Relaxed structures from a DFT study of O on Sb's site in AlSb (F-43m); O relaxed off the site

They can include metastable forms, forms that only their symmetry keeps from distorting, and reference structures, such as a clean host or a free molecule. Many lattices were held, and may come from another functional.

A supercell with the defect (32 Al, 1 O and 31 Sb atoms, charge +1), relaxed in r2SCAN:
64
Lattice="0 12.3673 0 -12.3673 0 0 0 0 12.3673" pbc="T T T"
Al -6.276 6.099 0.027
Al -3.01 9.367 0.03
O -10.826 1.55 0.59
Sb -7.933 4.438 1.461
Sb -1.592 4.68 1.487
Sb -10.822 7.729 1.54
Sb -4.644 7.733 1.503
Sb -7.693 10.785 1.489
Sb -1.348 11.025 1.461
Sb -4.64 1.546 1.551
Al -6.218 3.115 3.031
Al -9.257 6.154 3.029
Al -0.016 9.313 3.026
Al -3.058 12.351 3.033
Al -3.127 6.22 3.099
Al -6.155 9.248 3.101
Al -0.318 3.413 3.391
Al -8.963 12.059 3.391
Sb -4.673 4.639 4.61
Sb -7.737 7.702 4.61
Sb -1.545 7.771 4.604
Sb -4.606 10.827 4.611
Sb -1.587 1.513 4.681
Sb -7.695 1.593 4.68
Sb -10.787 4.685 4.68
Sb -10.864 10.789 4.678
Al -12.353 0.022 6.237
Al -9.308 3.072 6.234
Al -3.149 3.12 6.204
Al -6.195 6.18 6.182
Al -0.029 6.246 6.199
Al -9.256 9.227 6.201
Al -3.091 9.281 6.184
Al -6.133 12.349 6.199
Sb -7.74 4.631 7.729
Sb -1.585 4.682 7.707
Sb -4.642 7.727 7.717
Sb -7.695 10.79 7.705
Sb -1.548 10.824 7.736
Sb -10.828 1.545 7.782
Sb -4.641 1.548 7.778
Sb -10.825 7.733 7.777
Al -3.057 0.007 9.311
Al -6.225 3.09 9.309
Al -0.05 3.144 9.251
Al -9.281 6.148 9.306
Al -3.114 6.207 9.295
Al -6.165 9.259 9.289
Al 0 9.314 9.311
Al -9.232 12.322 9.252
Sb -7.779 1.525 10.839
Sb -1.504 1.573 10.839
Sb -10.845 4.597 10.837
Sb -4.665 4.643 10.829
Sb -7.728 7.709 10.824
Sb -1.553 7.757 10.832
Sb -4.619 10.822 10.828
Sb -10.803 10.868 10.838
Al -6.164 0.026 12.339
Al -3.12 3.07 12.339
Al -12.349 6.207 12.337
Al -9.298 9.255 12.335
Al -11.985 0.389 12.363
Al -9.665 2.709 12.363

A supercell with the defect (108 Al, 1 O and 107 Sb atoms, charge +1), relaxed in r2SCAN:
216
Lattice="0 18.5509 0 -18.5509 0 0 0 0 18.5509" pbc="T T T"
Al -6.176 0.009 -0.001
Al -18.164 0.391 0.003
Al -15.845 2.707 0.002
Al -12.491 6.06 0.02
Al -6.192 6.192 0.002
Al -9.311 9.242 0.007
Al -6.154 12.4 0.008
Al -2.966 15.584 0.022
O -17.004 1.549 0.6
Sb -10.818 1.528 1.539
Sb -14.132 4.414 1.476
Sb -7.738 4.634 1.535
Sb -1.587 4.686 1.498
Sb -17.016 7.732 1.539
Sb -10.892 7.657 1.524
Sb -4.649 7.753 1.541
Sb -13.911 10.808 1.533
Sb -7.731 10.818 1.524
Sb -1.543 10.84 1.541
Sb -16.992 13.915 1.538
Sb -10.809 13.895 1.53
Sb -4.567 13.98 1.522
Sb -13.871 16.963 1.49
Sb -7.717 16.996 1.532
Sb -1.325 17.231 1.477
Sb -4.639 1.564 1.55
Al -12.39 3.1 3.028
Al -15.447 6.159 3.028
Al -0.008 15.49 3.03
Al -3.064 18.544 3.034
Al -6.193 3.103 3.09
Al -9.295 6.174 3.074
Al -3.124 6.222 3.112
Al -12.372 9.253 3.077
Al -6.194 9.292 3.095
Al -0.005 9.286 3.081
Al -15.453 12.356 3.076
Al -9.266 12.354 3.086
Al -3.085 12.393 3.083
Al -12.338 15.421 3.102
Al -6.16 15.461 3.077
Al -9.265 18.535 3.077
Al -0.309 3.406 3.391
Al -15.149 18.244 3.385
Sb -7.732 1.539 4.622
Sb -10.85 4.625 4.61
Sb -4.654 4.651 4.646
Sb -13.931 7.706 4.611
Sb -7.747 7.725 4.618
Sb -1.551 7.752 4.643
Sb -17.005 10.823 4.623
Sb -10.823 10.803 4.62
Sb -4.635 10.844 4.627
Sb -13.911 13.893 4.635
Sb -7.712 13.91 4.618
Sb -1.53 13.946 4.614
Sb -10.808 16.992 4.633
Sb -4.609 17.018 4.611
Sb -1.582 1.514 4.683
Sb -13.878 1.586 4.678
Sb -16.966 4.678 4.681
Sb -17.042 16.976 4.68
Al -18.539 0.017 6.243
Al -6.169 0.004 6.161
Al -15.474 3.079 6.242
Al -9.291 3.083 6.156
Al -3.129 3.121 6.223
Al -12.379 6.176 6.165
Al -6.204 6.201 6.188
Al -0.029 6.218 6.221
Al -15.467 9.264 6.162
Al -9.282 9.266 6.176
Al -3.1 9.302 6.187
Al -12.36 12.345 6.179
Al -18.546 12.383 6.161
Al -6.179 12.376 6.184
Al -15.433 15.426 6.218
Al -9.256 15.444 6.177
Al -3.083 15.471 6.171
Al -12.333 18.522 6.215
Sb -10.808 1.548 7.743
Sb -4.658 1.546 7.748
Sb -13.913 4.644 7.742
Sb -7.754 4.633 7.71
Sb -17.006 7.748 7.745
Sb -10.835 7.715 7.716
Sb -4.647 7.749 7.726
Sb -13.917 10.799 7.716
Sb -7.73 10.815 7.713
Sb -1.544 10.85 7.721
Sb -17.01 13.9 7.745
Sb -10.811 13.897 7.715
Sb -4.629 13.931 7.722
Sb -7.71 17.004 7.71
Sb -1.553 17.008 7.745
Sb -17.005 1.545 7.782
Sb -1.56 4.65 7.753
Sb -13.902 16.994 7.751
Al -3.097 0.01 9.291
Al -12.37 3.086 9.286
Al -6.214 3.103 9.28
Al -0.015 3.106 9.306
Al -15.469 6.186 9.287
Al -9.294 6.172 9.27
Al -3.113 6.208 9.288
Al -12.376 9.257 9.272
Al -6.191 9.286 9.28
Al -0.01 9.304 9.28
Al -15.454 12.343 9.277
Al -9.271 12.354 9.269
Al -3.089 12.388 9.276
Al -12.346 15.435 9.281
Al -18.547 15.464 9.287
Al -6.174 15.468 9.275
Al -15.444 18.536 9.307
Al -9.25 18.541 9.274
Sb -13.908 1.544 10.839
Sb -7.737 1.549 10.845
Sb -1.556 1.552 10.839
Sb -17.012 4.646 10.838
Sb -10.832 4.631 10.834
Sb -4.664 4.65 10.819
Sb -13.922 7.722 10.834
Sb -7.742 7.721 10.807
Sb -1.556 7.757 10.821
Sb -17.01 10.826 10.845
Sb -10.823 10.803 10.809
Sb -4.639 10.84 10.817
Sb -13.905 13.889 10.815
Sb -7.722 13.908 10.806
Sb -1.548 13.929 10.833
Sb -17.004 17 10.839
Sb -10.799 16.993 10.813
Sb -4.642 17.017 10.835
Al -18.546 0.011 12.379
Al -6.176 0.012 12.391
Al -15.469 3.086 12.379
Al -9.293 3.089 12.391
Al -3.117 3.105 12.361
Al -12.382 6.171 12.38
Al -6.205 6.192 12.376
Al -0.011 6.209 12.361
Al -15.469 9.261 12.385
Al -9.282 9.26 12.361
Al -3.101 9.3 12.374
Al -12.362 12.344 12.366
Al -6.181 12.378 12.37
Al 0.001 12.39 12.384
Al -15.447 15.44 12.358
Al -9.255 15.45 12.367
Al -3.088 15.479 12.381
Al -12.343 18.542 12.357
Sb -10.842 1.541 13.939
Sb -17.01 1.55 13.931
Sb -4.62 1.553 13.939
Sb -13.928 4.627 13.929
Sb -7.745 4.639 13.931
Sb -1.575 4.667 13.879
Sb -17.014 7.714 13.938
Sb -10.826 7.713 13.914
Sb -4.654 7.749 13.912
Sb -13.911 10.802 13.919
Sb -7.731 10.814 13.897
Sb -1.55 10.844 13.923
Sb -16.999 13.934 13.932
Sb -10.808 13.895 13.902
Sb -4.635 13.93 13.918
Sb -13.888 16.984 13.878
Sb -7.717 17.002 13.926
Sb -1.537 17.02 13.927
Al -0.04 3.132 15.422
Al -3.103 6.202 15.446
Al -12.355 15.446 15.437
Al -15.427 18.518 15.419
Al -3.057 0.017 15.491
Al -12.404 3.078 15.489
Al -6.184 3.099 15.465
Al -15.478 6.149 15.487
Al -9.297 6.176 15.479
Al -12.373 9.247 15.466
Al -6.194 9.288 15.467
Al -0.005 9.286 15.457
Al -15.456 12.361 15.452
Al -9.269 12.35 15.454
Al -3.089 12.396 15.471
Al -18.535 15.498 15.485
Al -6.164 15.47 15.479
Al -9.272 18.548 15.459
Sb -13.967 1.52 17.019
Sb -7.728 1.544 17.004
Sb -1.497 1.575 17.023
Sb -17.033 4.588 17.023
Sb -10.849 4.62 17.022
Sb -4.642 4.659 17.003
Sb -13.928 7.699 17.014
Sb -7.743 7.73 17.009
Sb -1.56 7.744 16.998
Sb -17.004 10.823 17.003
Sb -10.823 10.802 16.998
Sb -4.637 10.841 17.006
Sb -13.899 13.904 16.989
Sb -7.719 13.904 16.996
Sb -1.531 13.944 17.014
Sb -10.815 16.987 16.993
Sb -4.609 17.023 17.023
Sb -16.981 17.059 17.022
Al -12.348 0.015 18.511
Al -9.279 3.082 18.544
Al -3.11 3.08 18.522
Al -18.536 6.206 18.515
Al -15.463 9.269 18.54
Al -3.093 9.295 18.549
Al -18.545 12.377 18.541
Al -12.365 12.353 18.539
Al -15.473 15.44 18.511
Al -9.264 15.45 18.539

A supercell with the defect (32 Al, 1 O and 31 Sb atoms, charge +1), relaxed in HSE06 with r2SCAN's correction to the forces for the k-mesh:
64
Lattice="0 12.3073 0 -12.3073 0 0 0 0 12.3073" pbc="T T T"
Al -6.244 6.069 0.027
Al -2.993 9.323 0.027
O -10.776 1.538 0.589
Sb -4.622 1.543 1.544
Sb -7.896 4.416 1.453
Sb -1.587 4.663 1.48
Sb -10.771 7.694 1.53
Sb -4.618 7.696 1.491
Sb -7.65 10.729 1.482
Sb -1.344 10.973 1.456
Al -6.194 3.1 3.019
Al -9.217 6.122 3.012
Al -0.018 9.267 3.01
Al -3.047 12.293 3.017
Al -3.115 6.191 3.082
Al -6.121 9.201 3.083
Al -0.334 3.409 3.39
Al -8.904 11.981 3.392
Sb -4.654 4.617 4.588
Sb -7.699 7.66 4.582
Sb -1.537 7.731 4.581
Sb -4.584 10.776 4.589
Sb -1.585 1.502 4.663
Sb -7.654 1.579 4.666
Sb -10.735 4.661 4.662
Sb -10.813 10.728 4.661
Al -12.288 0.025 6.207
Al -9.26 3.056 6.206
Al -3.139 3.103 6.173
Al -6.162 6.155 6.153
Al -0.026 6.218 6.171
Al -9.211 9.174 6.17
Al -3.073 9.238 6.151
Al -6.098 12.289 6.176
Sb -10.773 1.54 7.748
Sb -4.618 1.542 7.745
Sb -7.701 4.614 7.691
Sb -1.579 4.657 7.664
Sb -10.772 7.696 7.743
Sb -4.617 7.696 7.682
Sb -7.658 10.733 7.664
Sb -1.538 10.775 7.695
Al -0.052 3.131 9.204
Al -3.098 6.177 9.246
Al -6.136 9.216 9.244
Al -9.184 12.26 9.204
Al -3.041 0.008 9.264
Al -6.196 3.077 9.262
Al -9.235 6.121 9.262
Al 0.001 9.27 9.263
Sb -7.738 1.516 10.782
Sb -1.5 1.568 10.783
Sb -10.794 4.575 10.781
Sb -4.642 4.621 10.773
Sb -7.69 7.674 10.774
Sb -1.545 7.719 10.776
Sb -10.748 10.814 10.782
Sb -4.596 10.77 10.774
Al -6.133 0.027 12.279
Al -11.932 0.383 12.295
Al -9.618 2.694 12.296
Al -3.106 3.058 12.279
Al -12.289 6.178 12.274
Al -9.252 9.213 12.276

A supercell with the defect (32 Al, 1 O and 31 Sb atoms, charge +1), relaxed in PBEsol with r2SCAN's correction to the forces for the k-mesh:
64
Lattice="0 12.3379 0 -12.3379 0 0 0 0 12.3379" pbc="T T T"
Al -11.953 0.392 0.012
Al -9.642 2.705 0.012
Al -6.261 6.084 0.028
Al -3.002 9.348 0.031
O -10.798 1.549 0.639
Sb -7.919 4.425 1.449
Sb -1.342 11.005 1.446
Sb -1.588 4.673 1.466
Sb -10.794 7.722 1.543
Sb -4.633 7.715 1.494
Sb -7.665 10.76 1.47
Sb -4.627 1.548 1.559
Al -6.209 3.115 3.024
Al -9.234 6.139 3.018
Al -0.025 9.296 3.018
Al -3.049 12.315 3.026
Al -3.118 6.198 3.085
Al -6.144 9.229 3.09
Al -0.323 3.402 3.377
Al -8.942 12.026 3.377
Sb -4.663 4.629 4.599
Sb -7.721 7.685 4.596
Sb -1.543 7.747 4.587
Sb -4.598 10.8 4.599
Sb -1.588 1.502 4.676
Sb -7.674 1.59 4.67
Sb -10.759 4.674 4.667
Sb -10.847 10.763 4.672
Al -12.321 0.027 6.231
Al -9.293 3.056 6.217
Al -3.144 3.11 6.187
Al -6.181 6.169 6.165
Al -0.026 6.232 6.18
Al -9.239 9.206 6.183
Al -3.09 9.248 6.162
Al -6.115 12.323 6.184
Sb -7.722 4.616 7.698
Sb -1.58 4.67 7.683
Sb -4.633 7.707 7.703
Sb -7.676 10.764 7.682
Sb -1.546 10.786 7.707
Sb -10.801 1.543 7.781
Sb -4.627 1.541 7.768
Sb -10.799 7.714 7.763
Al -0.053 3.142 9.235
Al -9.203 12.29 9.235
Al -6.214 3.084 9.283
Al -9.254 6.128 9.279
Al -3.104 6.189 9.271
Al -6.153 9.239 9.266
Al -0.001 9.293 9.289
Al -3.041 12.336 9.286
Sb -7.761 1.528 10.819
Sb -1.497 1.562 10.817
Sb -10.814 4.587 10.816
Sb -4.656 4.632 10.798
Sb -7.709 7.689 10.795
Sb -1.552 7.739 10.805
Sb -10.782 10.847 10.817
Sb -4.608 10.796 10.801
Al -6.139 0.036 12.309
Al -3.117 3.059 12.304
Al -12.312 6.203 12.307
Al -9.275 9.234 12.3
